| compound | symmetry | case | functional | remark | result | experimental value |
|---|---|---|---|---|---|---|
| monoclinic C34H28N4 | No. 12 | - | HSE06+D3(BJ) | - | calculated direct band gap 1.659 eV | - |
| monoclinic C5FeO5 | No. 15 | +1% biaxial strain in the (001) plane | rVV10 | - | calculated direct band gap 3.402 eV | - |
| orthorhombic Cu2GaAlSe4 | No. 39 | - | r²SCANh | - | calculated direct band gap 0.765 eV | - |
| monoclinic Hg2Be3Se3Te2 | No. 8 | -1% uniaxial strain along [010] | HSE | - | calculated direct band gap 1.300 eV; strain-induced change in total energy 0.606 meV atom⁻¹; tension-positive uniaxial stress -0.773 GPa | - |
| ThCuNO | P4/nmm | - | LAK | - | calculated direct band gap 0.951 eV | - |
| rhombohedral Sn2Cd3S3Se2 | No. 160 | - | HSE | - | calculated direct band gap 1.356 eV | - |
| In2Cu2Hf2Se5S | Pm | +3% uniaxial strain along [100] | GLLB-SC | - | calculated direct band gap 0.969 eV | - |
| trigonal La3YLu2O9 | No. 156 | - | HSE | - | calculated direct band gap 5.551 eV | - |
| rhombohedral In6AlAs7 | No. 160 | - | HSE | - | calculated direct band gap 0.612 eV | - |
| pseudobrookite-type Al2TiO5 | - | +2.4% biaxial strain in the (001) plane, other dimensions held | HSE | - | calculated direct band gap 4.843 eV | - |
| monoclinic Cu2MoO4 | No. 15 | - | evGW0@r²SCAN | - | calculated direct band gap 1.966 eV | - |
| tetragonal SiS2 | No. 122 | - | rSCAN | - | calculated direct band gap 3.659 eV | - |
| cubic SrHfO3 | No. 221 | started as Pmmm | TASK | - | calculated direct band gap 5.441 eV | SrHfO3 (Pnma): band gap 6.1 eV (film, spectroscopic ellipsometry) |
| monoclinic Rb2AlGaS4 | No. 5 | - | LDA | doubtful: this method may have relaxed the cell to another structure than the given one | calculated direct band gap 3.100 eV | - |
| trigonal Li2Ti7Nb6O30 | No. 143 | -4.5% uniaxial strain along [1-100] | HSE | - | calculated direct band gap 4.046 eV; strain-induced change in total energy 12.53 meV atom⁻¹; tension-positive uniaxial stress -7.905 GPa | - |
| trigonal Hg2Be2SeTe3 | No. 156 | +2.4% biaxial strain in the (10-10) plane, other dimensions held | HSE | - | calculated direct band gap 0.264 eV | - |
| monoclinic LaAlSiO5 | No. 15 | - | HSE | - | calculated direct band gap 6.867 eV; median photon energy of the optical transitions 13.43 eV | - |
| rhombohedral KGeP | No. 160 | - | r²SCAN | - | calculated direct band gap 1.436 eV | - |
| SNF | P-421c | at 2 GPa | HSE06+D3(BJ) | - | calculated direct band gap 5.041 eV | - |
| monoclinic KLiZnO2 | No. 12 | +3.6% uniaxial strain along [001] | HSE | - | calculated direct band gap 3.859 eV | - |
| rhombohedral La2AlInO6 | No. 148 | - | HSE12s | - | calculated direct band gap 6.336 eV; median photon energy of the optical transitions 10.44 eV | - |
| monoclinic NbOBrI2 | No. 12 | -0.5% biaxial strain in the (010) plane | HSE06+D3(BJ) | - | calculated direct band gap 1.468 eV | - |
| wurtzite-kesterite Ag2ZnSiS4 | - | +0.5% uniaxial strain along [001] | r²SCAN-L | - | calculated direct band gap 2.104 eV | unstrained Ag2ZnSiS4 (monoclinic, Pc): band gap 3.28 eV (direct) |
| Ag3AsS4 | Pmn21 | - | r²SCAN | - | calculated direct band gap 0.866 eV | - |
| hexagonal Kr | No. 194 | - | DD-RSH-CAM | - | calculated direct band gap 12.55 eV | Kr (solid, Fm-3m): band gap 11.6 eV (single crystal) |
| triclinic InGaB2As4 | No. 1 | - | HSE | - | calculated direct band gap 0.886 eV | - |
| phenanthrene (C14H10) | - | at 1 GPa | N12-SX | - | calculated direct band gap 3.535 eV | - |
| tetragonal Li2RaGeSe4 | No. 121 | -2.4% uniaxial strain along [100] | DD-r²SCANH | - | calculated direct band gap 2.944 eV | - |
| Föppl-structure LiO | - | - | HSE | - | calculated direct band gap 4.624 eV | optical gap 3.0 eV (powder, 295 K, UV/Vis diffuse reflectance) |
| triclinic C24H15BiF6O8S8 | No. 2 | - | HSE06+D3(BJ) | - | calculated direct band gap 0.802 eV | - |
| triclinic C6H4F4Br2N2 | No. 2 | - | r²SCAN+D3(BJ) | - | calculated direct band gap 3.530 eV | - |
| cubic ThRhAs | No. 216 | on the lattice of ThRhSb | HSE | - | calculated direct band gap 0.759 eV; m_h* (harmonic average over directions) 0.197 mₑ | - |